Computed values

Formula  Space group  System  experimental value  Functional  Remark  Result
Cu2SiSr  R-3m, No. 166  -  -  DFT-r2SCAN  -  net magnetic moment μ 0.0 Bohr magnetons per atom
CuNb2O6  Pbcn, No. 60  -  -  r2SCAN+U  -  Λ50 (r2SCAN+U phonon BTE, 300 K) 19.3 nm; Γ_4ph/Γ_total of heat-carrying phonons at room temperature (r2SCAN+U, BTE) 7.2 %
HgZnGeTe4  I-4  temperature: 600, bands: hse06, carriers: electrons, doping: 19  -  phonons at Γ and the response to a field (r2SCAN+rVV10)  -  AMSET input static dielectric constant ε0 13.9; effective polar-optical-phonon (POP) energy 12 meV
OsW2Te4  P-1  -  -  r2SCAN+rVV10  -  modulus of rigidity (G) 30 GPa; Young's modulus 76 GPa
HgSn8  Pmm2, No. 25  -  -  r2SCAN+rVV10  -  atomic volume 33 Å³/atom
Co2InSbTa2  P-4m2, No. 115  -  -  r2SCAN+rVV10  -  bulk modulus 182 GPa
NbTe2  P63/mmc, No. 194  -  -  r2SCAN+D4  -  ΔEf -0.5 eV atom⁻¹
NbO6TaZn  P1, No. 1  gap: HSE06, wavelength: 589, thickness: 500  -  r2SCAN with independent particles and HSE06's gap, where absorption reaches 1 per μm  by direct transitions alone, 0.25 eV above the indirect gap  optical absorption edge taken at α = 1 μm⁻¹ 5.44 eV
AgBe3Cu4  P4/mmm, No. 123  spin-orbit: if heavy  -  r2SCAN with the coupling to phonons  -  Sommerfeld coefficient γ (r2SCAN, SOC-corrected where applicable) 6.24 mJ/(mol K²)
I2InK  Pnma, No. 62  -  -  r2SCAN with independent particles and HSE06's gap, where absorption reaches 1 per μm  by direct transitions alone, 0.11 eV above the indirect gap  optical absorption edge taken at α = 1 μm⁻¹ 1.53 eV
In3Li3Ni4SnTi4  R3m, No. 160  -  -  r2SCAN+rVV10  -  net magnetic moment μ 0.0 Bohr magnetons per atom
zircon-type LuO4V  I41/amd, No. 141  temperature: 300  thermal conductivity = 8 W/(m K) (single crystal, along c, undoped, approximate literature average)  r2SCAN+U  -  phonon thermal conductivity κph in the direction where it is highest, from the Boltzmann equation with r2SCAN+U at room temperature 7.53 W/m-K; average lattice thermal conductivity of the isotopically pure crystal at room temperature (BTE, r2SCAN+U) 6.82 W/m-K; Γ_4ph/Γ_total of heat-carrying phonons at room temperature (r2SCAN+U, BTE) 7.0 %; Λ50 (r2SCAN+U phonon BTE, 300 K) 27.5 nm; lattice thermal conductivity along the a axis at room temperature from the Boltzmann transport equation with r2SCAN+U 6.45 W/m-K; lattice thermal conductivity along the b axis at room temperature (BTE, r2SCAN+U) 6.45 W/m-K
CHf3KN4Y  R3m, No. 160  -  -  Boltzmann equation in the hybrid HSE06  -  relative coherence contribution to the lattice thermal conductivity at room temperature (BTE, HSE06) 1.99 %; ratio of the largest to the smallest principal lattice thermal conductivity at room temperature calculated with the HSE06 hybrid functional 5.9; HSE06 lattice thermal conductivity along the least conductive direction at room temperature 2.91 W/m-K; mean relative phonon linewidth at room temperature (HSE06) 1.3 %; mean phonon thermal conductivity at room temperature from Boltzmann transport with the HSE06 hybrid functional 12.32 W/m-K
scheelite F4LiY  -  temperature: 300  thermal conductivity = 5.3 W/(m K) (in the basal plane, 300 K)  DFT-r2SCAN  -  largest principal value of the r2SCAN BTE lattice thermal conductivity tensor at room temperature 6.78 W/m-K; average lattice thermal conductivity κL at room temperature without isotope scattering (Boltzmann transport equation, r2SCAN) 5.66 W/m-K; four-phonon scattering fraction for heat-carrying modes at room temperature from the Boltzmann transport equation with r2SCAN 7.0 %; phonon MFP at 50% of cumulative κL at room temperature from the Boltzmann transport equation with r2SCAN 29.7 nm; lattice thermal conductivity κa at room temperature from r2SCAN BTE calculations 5.08 W/m-K; b-axis lattice thermal conductivity at room temperature from the Boltzmann transport equation with r2SCAN 5.08 W/m-K
3R-CNb2S2  -  -  -  DFT-r2SCAN  -  bulk modulus 55 GPa
GaN4O2PSi2  I-42d, No. 122  -  -  DFT-r2SCAN  -  calculated minimum direct band gap 4.57 eV
LaMgO5V  P21/c, No. 14  -  -  r2SCAN+U  -  net magnetic moment μ 0.0 Bohr magnetons per atom
HfK2O6W  Fm-3m, No. 225  -  -  r2SCAN+rVV10  -  mass density 6.95 g/cm^3; E_coh 6.25 eV atom⁻¹
Ba3Hg2KO12Sb2  Pn-3m, No. 224  -  -  r2SCAN+rVV10  -  mass density 7.39 g/cm^3; energy relative to competing phases 122 meV per atom; E_coh 4.17 eV atom⁻¹; electronic density of states at the Fermi level N(EF) 0.38 per eV per atom
Mg2NiO3  Immm, No. 71  temperature: 300, grain: 20  -  Boltzmann equation in PET-OMat, on a structure that the potential relaxed and DFT didn't  -  proportion of lattice thermal conductivity due to interband phonon tunnelling at room temperature (Boltzmann transport, machine-learned interatomic potential) 2.03 %; Γ_4ph/Γ_total of heat-carrying modes (300 K, BTE, ML potential) 6.3 %; thermal-conductivity-weighted median phonon mean free path at room temperature from the BTE with a machine-learning interatomic potential 108.3 nm; 300 K lattice thermal conductivity (LTC) along a from the Peierls–Boltzmann equation using a machine-learned potential 26.73 W/m-K; b-axis lattice thermal conductivity at room temperature (machine-learned interatomic potential, phonon BTE) 22.54 W/m-K; c-axis lattice thermal conductivity at room temperature from the Boltzmann transport equation with a machine-learned potential 25.67 W/m-K
As4Ca4FNa5O16  I-4, No. 82  -  -  r2SCAN, quasi-harmonic to first order  -  αV/3 at room temperature (r2SCAN) 18.5 ppm/°C; average Grüneisen parameter at room temperature (r2SCAN) 1.55; αV BT (300 K, r²SCAN) 3.81 MPa/K
Pt2Te3  P63/mmc, No. 194  -  Pt2Te3 (R-3m): volume = 23.54 Å³/atom (diffraction)  DFT (LDA)  -  atomic volume 23 Å³/atom
(0001)-oriented InN2ThY2 surface  P63/mmc, No. 194  -  -  DFT-PBEsol  -  specific surface energy 1.4 J/m^2
BeGa2O4  I-42d, No. 122  temperature: 300  -  DFT-r2SCAN  -  c-axis lattice thermal conductivity at room temperature from the Boltzmann transport equation with r2SCAN 25.65 W/m-K
YBeB  P-6m2  (11-23) surface  -  DFT-r2SCAN  -  specific surface energy 1.6 J/m^2
BaAu  Cmcm  -  -  DFT-r2SCAN  -  net magnetic moment μ 0.0 Bohr magnetons per atom
BBeRuY  Pna21, No. 33  -  -  DFT-HSE06  -  calculated minimum direct band gap 0.42 eV
Nb2Ni3RhZn2  Pn-3m, No. 224  -  -  DFT-r2SCAN  -  ΔEf -0.3 eV atom⁻¹
CuGa4  I4/mmm, No. 139  -  -  vdW-DF-cx  -  mass density 6.75 g/cm^3; energy relative to competing phases 29 meV per atom; electronic density of states at the Fermi level N(EF) 0.33 per eV per atom
HfNa2NiO4  P2/m, No. 10  -  -  r2SCAN+U  -  atomic volume 11 Å³/atom
ordered Mg0.75Hg0.25S  P-3m1, No. 164  -  -  DFT-r2SCAN  -  net magnetic moment μ 0.0 Bohr magnetons per atom
Ca2Hg11Pb5  P-62m, No. 189  -  -  DFT-r2SCAN  -  mass density 11.33 g/cm^3; energy relative to competing phases 54 meV per atom; E_coh 1.44 eV atom⁻¹; electronic density of states at the Fermi level N(EF) 0.35 per eV per atom